Simulation summary

At the HSE06 level, SrMgPt2Al (I-4m2, no. 119) shows a volume per atom of 21 Å3/atom.

At the MACE-MPA-0 (machine-learned potential) level, Y2AgSn (Amm2, no. 38) shows a volume per atom of 27 Å3/atom.

According to LDA, SbTe5 (P2/m) (+1% biaxial strain in the (001) plane) has a volume per atom of 31 Å3/atom.

At the LDA level, TaRuNiCu (Pmmm, no. 47) shows a volume per atom of 13 Å3/atom.

At the PBEsol level, MgLu2O4 (Cmce, no. 64) shows a volume per atom of 12 Å3/atom.

According to PBEsol, Zr10AgAu (C2/m, no. 12) has a volume per atom of 21 Å3/atom.

According to HISS, Au3Sn2In (P-6m2) has a volume per atom of 22 Å3/atom.

At the r2SCAN level, VNi (P4/mmm, no. 123) shows a volume per atom of 12 Å3/atom.

According to r2SCAN, Mo2IrSi3 (P4/mmm, no. 123) (+3% isotropic strain within the (110) plane) has a volume per atom of 14 Å3/atom.

At the vdW-DF2 level, MoTaO4 (P-421m, no. 113) shows a volume per atom of 12 Å3/atom.

According to rev-vdW-DF2, Ca2BiSb2 (Immm) (-1.2% biaxial strain in the (100) plane) has a volume per atom of 31 Å3/atom.

According to MACE-MPA-0+D3(BJ) (machine-learned potential), Cu2Ga2SeSTe2 (C2, no. 5) has a volume per atom of 23 Å3/atom.

According to PET-OMat-S (machine-learned potential), SnGeSe4 (I-4, no. 82) has a volume per atom of 32 Å3/atom.

At the r2SCAN level, K2YO6I (Fm-3m) (+2% biaxial strain in the (001) plane) shows a volume per atom of 14 Å3/atom.

At the MACE-MPA-0 (machine-learned potential) level, YAgGe (P63mc, no. 186) shows a volume per atom of 21 Å3/atom.

According to EAM (force field), TaMo4 (R-3m, no. 166) has a volume per atom of 16 Å3/atom.

According to r2SCAN, Ta8Al (I4/mmm) has a volume per atom of 18 Å3/atom.

At the PBEsol+D3 level, SrAg5 (F-43m, no. 216) shows a volume per atom of 20 Å3/atom. Measurements on SrAg5 (P6/mmm) find a volume of 21.47 Å³/atom (diffraction).

At the PET-MAD-S 1.6 (machine-learned potential) level, HfZrTa2Ge2 (I4mm, no. 107) shows a volume per atom of 18 Å3/atom.

According to r²SCAN+D3(BJ), GeSiC2 (P-6m2, no. 187) (uniaxially strained by +1% along [11-20]) has a volume per atom of 15 Å3/atom.

According to LDA, solid hydrogen peroxide (HO) (+0.8% isotropic strain within the (110) plane) has a volume per atom of 6 Å3/atom. As measured, unstrained HO (P41212) has a volume of 8.24 Å³/atom (diffraction).

At the B1WC level, InGaAlBSb4 (P222) shows a volume per atom of 27 Å3/atom.

According to r2SCAN, Ta2VN3 (Amm2, no. 38) has a volume per atom of 10 Å3/atom.

According to r²SCAN+D3(BJ), Ba2TaO4 (I4/mmm) (at 4 GPa) has a volume per atom of 15 Å3/atom.

At the PBE0-1/3 level, Sr2ScSbO6 (C2/m, no. 12) shows a volume per atom of 13 Å3/atom.

At the r2SCAN level, B4PAsSb2 (Amm2, no. 38) shows a volume per atom of 15 Å3/atom.

According to PBEsol, SnSiGe2 (Pmm2, no. 25) (uniaxially strained by -1.6% along [100]) has a volume per atom of 25 Å3/atom.

According to LDA, Mg2La2Pd (I4/mmm, no. 139) has a volume per atom of 25 Å3/atom.

According to PBEsol, LaNiZnSi (R3m) has a volume per atom of 18 Å3/atom.

According to SevenNet-0+D3(BJ) (machine-learned potential), Ti2S4Br3Cl (P1) has a volume per atom of 22 Å3/atom.

According to r2SCAN, Li2CuGaF6 (C2/m, no. 12) has a volume per atom of 11 Å3/atom.

At the WC level, Cu2TlBSe4 (I-4) shows a volume per atom of 21 Å3/atom.